crystal	symmetry	system	method	remark	highest-frequency Γ mode without LO–TO splitting [cm-1]	measured
CsNa<sub>2</sub>BN<sub>2</sub>	I4/mmm, #139	-	rev-vdW-DF2	without LO-TO splitting	1617	-
orthorhombic SrCuO<sub>2</sub>	-	(010) biaxial strain, ε = -3%	DFT (r2SCAN)	without LO-TO splitting	647	unstrained SrCuO2 (Cmcm): highest zone-centre phonon = 580 cm⁻¹ (single crystal, polarized far-infrared reflectivity fit)
AgTi<sub>2</sub>As<sub>3</sub>	P-4m2, #115	-	DFT (r2SCAN)	without LO-TO splitting	257	-
HgCdSSe	R3m, #160	-	DFT (r2SCAN)	without LO-TO splitting	256	-